Simulation summary

Within HSEsol, a neutral Ge vacancy in beta-Ge3N4 in P63/m (42-atom cell) (remark: doubtful) is found to have a calculated widest gap near the Fermi level of 1.576 eV.

Within PBE0, the Si_Al defect (next to 2 P and 2 Sb) in Al₃PSb₂ in No. 44 (Si doping level: 6.67%) (remark: doubtful) is found to have a calculated widest gap near the Fermi level of 1.050 eV.

Within HSEsol, the neutral V_Pd defect in a sheet of palladium disulfide (PdS₂) (24-atom supercell) is found to have a calculated widest gap near the Fermi level of 1.335 eV and a calculated gap between filled and empty levels of 0.201 eV.

Within r²SCAN+rVV10, the neutral Oᵢ defect in zinc-blende cadmium(II) selenide in No. 216 (32-atom supercell) is found to have a calculated widest gap near the Fermi level of 0.738 eV and a calculated gap between filled and empty levels of 0.738 eV. In the lab, undoped CdSe (zincblende, F-43m) shows a band gap of 1.7 eV (300 K).

Within DFT-PBE, an isolated sheet of ordered W₀.₅Mo₀.₅S₂ is found to have a calculated widest gap near the Fermi level of 1.700 eV and a calculated gap between filled and empty levels of 1.700 eV.

ordered Si₀.₅Ge₂.₅N₄ in No. 6 was studied in DFT-r2SCAN, where its calculated widest gap near the Fermi level equals 3.012 eV and its calculated gap between filled and empty levels equals 3.012 eV.

The Sb_Se defect (site 1 of 2) in W₃MoS₄Se₄ in No. 25 (1/8 substitution) was studied in DFT (LDA), where its calculated widest gap near the Fermi level equals 0.525 eV and its calculated gap between filled and empty levels equals 0.000 eV.

A neutral H interstitial in RbKH2 in R-3m (28-atom cell) was studied in DFT-HSE06, where its calculated widest gap near the Fermi level equals 2.720 eV, its calculated gap between filled and empty levels equals 1.151 eV, its net spin moment of the cell equals 1 μB and its largest spin moment on one atom equals 0.035 μB.

NaBiTe₂ in No. 160 was studied in PBE+D3(BJ), where its calculated widest gap near the Fermi level equals 0.909 eV and its calculated gap between filled and empty levels equals 0.909 eV.

Within HSE06@PBE, Ba₃SrH₆N₂Se₁₂ in No. 174 (remark: doubtful) is found to have a calculated widest gap near the Fermi level of 0.729 eV.

Sn substituting for Sb in YPtSb in F-43m (1 in 8) was studied in DFT-PBEsol, where its calculated widest gap near the Fermi level equals 0.261 eV and its calculated gap between filled and empty levels equals 0.000 eV. In experiments on undoped YPtSb (F-43m), the band gap is 0.16 eV (high-temperature resistivity).

Within DFT-HSE06, a neutral N vacancy (site 3 of 6) in GaAl5N6 in Cm (36-atom cell) (remark: doubtful: the run may have ended in a false, metastable or unconverged electronic or spin state) is found to have a calculated widest gap near the Fermi level of 3.403 eV, a calculated gap between filled and empty levels of 0.000 eV, a net spin moment of the cell of 0.250 μB and a largest spin moment on one atom of 0.010 μB.

Within DFT-PBE, SiGe in Imm2 (under +1.2% of biaxial strain in the (110) plane) is found to have a calculated widest gap near the Fermi level of 0.498 eV and a calculated gap between filled and empty levels of 0.498 eV. Measurements on Si0.5Ge0.5 (alloy, amorphous) find an optical gap of 1.43 eV (film, hydrogenated a-Si,Ge:H, about 50 at.% Ge, magnetron sputtered, Tauc plot).

N substituting for O in SnOS in P213 (1 in 16) was studied in HSEsol, where its calculated widest gap near the Fermi level equals 0.490 eV, its calculated gap between filled and empty levels equals 0.490 eV, its net spin moment of the cell equals 1 μB and its largest spin moment on one atom equals 0.702 μB.

WMoSe₂Te₂ in No. 187 was studied in HSEsol, where its calculated widest gap near the Fermi level equals 1.200 eV and its calculated gap between filled and empty levels equals 1.200 eV.

Ir substituting for Fe in FeAs2 in Pnnm (1 in 8) was studied in DFT-HSE06 (remark: doubtful: the run may have ended in a false, metastable or unconverged electronic or spin state), where its calculated widest gap near the Fermi level equals 0.402 eV, its calculated gap between filled and empty levels equals 0.402 eV, its net spin moment of the cell equals 1 μB and its largest spin moment on one atom equals 1.029 μB. Measurements on undoped FeAs2 (marcasite, Pnnm) find a band gap of 0.2 eV (single crystal, electrical resistivity).